diamond cubic Sn, +4.5% biaxial strain parallel to (001) / HSE06 (remark: doubtful) / calculated band gap 0.24 eV [observed: unstrained Sn (Fd-3m): band gap = 0 eV (at an unstated temperature)]
Al₇GaP₃As₄Sb (space group Pm) / PET-OMat-S+D3(BJ) (machine-learned potential) / longitudinal speed of sound in a polycrystal 5.948 km/s / transverse speed of sound in a polycrystal 3.321 km/s / elastic Debye temperature 389.9 K
AuGaSe2 (space group P42/m) / r2SCAN / elastic constant C13 6.52 GPa / elastic constant C33 50.72 GPa / elastic constant C44 4.97 GPa / Poisson's ratio (Hill average) 0.245 / longitudinal speed of sound in a polycrystal 1.791 km/s / transverse speed of sound in a polycrystal 1.041 km/s
Ti2C (space group R-3m) / r2SCAN / volume 13.2 Å³ per atom
InAsSnS (space group R3m) / PET-OMat-S (machine-learned potential) (remark: without LO-TO splitting) / highest zone-center phonon frequency 220 cm⁻¹
PdPtGe (space group P4/nmm) / MS-PBEl / density of states within about 0.2 eV of the Fermi level 0.153 states/eV per atom
MnPtH6 (space group R-3) / r2SCAN+rVV10 (remark: doubtful: it includes the strain energy of another functional's geometry) / formation energy -0.03 eV per atom
Zn₄O₃S (space group I4̄2m) / DD-r2SCANH / calculated band gap 2.96 eV
niobium cobalt germanide (NbCoGe) (space group P4/nmm) / AM05 / density of states within about 0.2 eV of the Fermi level 0.474 states/eV per atom
Hf₂NbGa intermetallic (space group P4/mmm) / PBEsol / resistivity times mean free path, ρλ (in the basal plane) 7.296 10⁻¹⁶ Ω m² / Poisson's ratio (Hill average) 0.336 / longitudinal speed of sound in a polycrystal 4.077 km/s / transverse speed of sound in a polycrystal 2.027 km/s / elastic Debye temperature 255.8 K
Ba2GeO4 (space group I4/mmm), +2% uniaxial strain along [001], other dimensions held / PBEsol / lowest optical phonon at the zone centre (negative if imaginary) 98.35 cm⁻¹
Ga₅As₄Sb (space group I4̄) / PBEsol / elastic constant C33 102.9 GPa / elastic constant C44 51.06 GPa / Poisson's ratio (Hill average) 0.244 / Vickers hardness (empirical estimate) 6.076 GPa / longitudinal speed of sound in a polycrystal 4.694 km/s / transverse speed of sound in a polycrystal 2.733 km/s
ZnSiN₂ (space group R3̄m), +0.5% axial strain in the [112̄0] direction / PBEsol / calculated smallest direct gap 2.766 eV
Mg₂AlSn intermetallic (space group I4/mmm) / HISS+SOC / calculated band gap 0.00 eV
Na₂TiTeO₆ (space group Fm3̄m) / mBEEF / volume 11.2 Å³ per atom
lithium oxide (LiO) (space group P4₂/mnm) / PBEsol / calculated band gap 3.18 eV [observed: LiO (P63/mmc): optical gap = 3.0 eV (powder, 295 K, UV/Vis diffuse reflectance)]